Calculated properties

Compound & Symmetry & Method & Calculated electronic band gap [eV] & experiment \\
\hline
palmierite-type Ba3Nb2O8 & R-3m & r²SCAN & 5.27 & - \\
Zn2AlO2N & Cmc21 & DD-RSH-CAM with spin-orbit coupling & 4.17 & - \\
Hf6OsMo11O48 & Cm & HSE & 2.36 & - \\
La5Pt2O12 & C2/m & HSE & 0.49 & - \\
Ag3BiCl6 & R-3 & optB86b-vdW & 2.29 & - \\
CaYCuSe3 & Cmcm & HSE & 1.82 & - \\
Pt2CuB & Cmcm & r²SCAN & 0.00 & - \\
AuInSe2 & I-42m & HSE & 2.37 & - \\
beta-GaS & - & G0W0 with spin-orbit coupling & 2.81 & band gap = 2.5 eV \\
CsLi2BS3 & Pnma & HSE & 4.14 & - \\
CaNi2Hg & Pmma & r²SCAN & 0.00 & - \\
ordered CuIn0.5Ga0.5Se0.5S1.5 & P1 & HSE & 1.50 & - \\
Rb2MgSiTe4 & I-42m & HSE & 2.14 & - \\
Ti5N4 & I4/m & HSE & 0.00 & - \\
β-Ga2O3 & C2/m & DD-RSH-CAM with spin-orbit coupling & 5.67 & band gap = 4.8 eV (approximate) \\
CaMg2N2 & P-3m1 & QSGW & 4.47 & band gap = 3.2 eV (trigonal P-3m1, powder, 300 K, diffuse reflectance) \\
CsSn2Br5 & I4/mcm & HSE & 3.09 & optical gap = 3.3 eV (powder, diffuse reflectance) \\
Gd2HfS5 & Pnma & HSE & 1.96 & - \\
Tl3InO6 & R-3 & HSE & 0.82 & - \\
Sc3RuC4 & Immm & r²SCAN+rVV10 & 0.00 & - \\
K3AsSe3 & P213 & HSE & 3.00 & - \\
La8Sc7AlO24 & P-1 & HSE & 5.91 & - \\
ordered Sn0.2Si0.8Te0.8Se0.2 & R3m & HSE & 0.28 & - \\
ZnInAsSe & R3m & HSE06+D3 & 1.11 & - \\
Ge3N4 & P31c & HSE & 3.80 & - \\
Cs3Ca2Br7 & I4/mmm & DD-r²SCANH with spin-orbit coupling & 7.23 & - \\
MgGa2S4 & Imma & DD-RSH-CAM with spin-orbit coupling & 1.86 & - \\
Sc2SeS2 & Fddd & HSE & 1.60 & - \\
Ba2LuSbO6 & Fm-3m & HSE & 5.41 & - \\
ScIn3S6 & R3 & DD-RSH-CAM with spin-orbit coupling & 2.49 & - \\
Mn9Co8CdAl18 & C2/m & r²SCAN & 0.00 & - \\
kotoite-type Mn3(BO3)2 & - & HSE & 4.23 & - \\